Computed values

According to r2SCAN meta-GGA, manganese diantimonide (No. 140) has a formation energy from the elements of 0.0 eV/atom.
At the Boltzmann equation in the hybrid HSE06 level, Ca₃MnO₄ (No. 12) (remark: without scattering by spins) shows a κL anisotropy (max/min) at 300 K from the HSE06 phonon BTE of 1.38, a κL along the lowest-κL direction (HSE06, 300 K) of 3.73 W/mK and a direction-averaged lattice thermal conductivity κ_lat at 300 K from the HSE06 phonon BTE of 4.33 W/mK.
At the r2SCAN meta-GGA level, the ordered Cd₀.₈Zn₀.₂O(310) surface (No. 36) shows a γ_surf of 1.0 J m⁻².
According to Boltzmann transport at a constant relaxation time (r²SCAN's bands fitted to HSE06's, with spin-orbit coupling), ilmenite-type CuVO₃ (No. 148) (temperature: 900, bands: hse06, doping: 19) has a Seebeck coefficient at 900 K and an electron concentration of 10¹⁹ cm⁻³ in the constant relaxation time approximation of -663 μV K⁻¹, an electron conductivity effective mass at 900 K and a carrier concentration of 10¹⁹ cm⁻³ of 4.37 m_0, a complexity factor at 900 K under 10¹⁹ cm⁻³ electron doping of 1.6, a (S²σ)_max for electron doping (CRTA, τ = 10 fs, T = 900 K) of 44.8 μW/(cm K²), a best-axis power factor S²σ at optimal electron doping at 900 K for a relaxation time of 10 fs of 55.4 μW/(cm K²) and a ratio of the maximum n-type power factor along the best axis to the worst-axis power factor at the same carrier concentration and 900 K of 2.4.
At the HSE06 hybrid DFT level, InNbO₃ (No. 148) shows a calculated Eg^dir of 2.75 eV, a calculated band gap with SOC of 2.23 eV, a ρ_calc of 4.46 g/cc and an energy above the lowest-energy combination of other phases of 53 meV/atom.
According to HSE06 hybrid DFT, NaAsTeO6 (P-31c) has a calculated bandgap energy of 4.8 eV.
At the r²SCAN+rVV10 level, lanthanum ditelluride (No. 28) shows a magnetization M of 0.0 μB/atom.
According to r2SCAN meta-GGA, Ba₂Zn₃F₁₀ (No. 12) has a formation energy from the elements of -3.3 eV/atom.
According to r2SCAN meta-GGA, Fe₅Co₄ (No. 139) has an average interband ε2 from 800 to 2500 nm of 20.2, a mean absorption cross section per unit volume of a small sphere in water at wavelengths from 700 to 1350 nm of 6.1 μm² per μm³ and a mean absorption cross section per unit volume of a small sphere in water at wavelengths from 400 to 700 nm of 14.5 μm² per μm³.
At the PBE0 level, Na3Sr2SbO6 (C2/m) (remark: without LO-TO splitting) shows a highest optical phonon frequency at Γ of 585 cm⁻¹.
At the HSE06 with independent particles level, CuCrF₆ (No. 148) shows an ion-clamped IPA dielectric constant computed on HSE06 bands of 5.42 and a linear absorption coefficient at a wavelength of 193 nm from HSE06 hybrid-functional bands of 25.61 per μm.
According to r²SCAN+U, Sc3VO6 (R-3) has a ρ_calc of 4.07 g/cc and an energy above the lowest-energy combination of other phases of 3 meV/atom.
At the r2SCAN meta-GGA level, TiTa₆W₅ (No. 38) shows a ρ_calc of 16.80 g/cc, an energy above the lowest-energy combination of other phases of 45 meV/atom, a cohesion energy of 7.73 eV/atom and an electronic DOS g(EF) of 0.88 per eV per atom.
At the r2SCAN meta-GGA level, the ZnIn₂SnO₆(111) surface (No. 73) shows a γ_surf of 1.0 J m⁻².
According to HSE06+D3, gallium sesquisulfide (No. 164) has a V/N of 20 Å^3/atom. Measurements on Ga2S3 (Cc) find a volume of 21.34 Å³/atom (294 K, diffraction).
According to r²SCAN+rVV10, Ag₂HgSnSe₃S (No. 8) has a V/N of 27 Å^3/atom.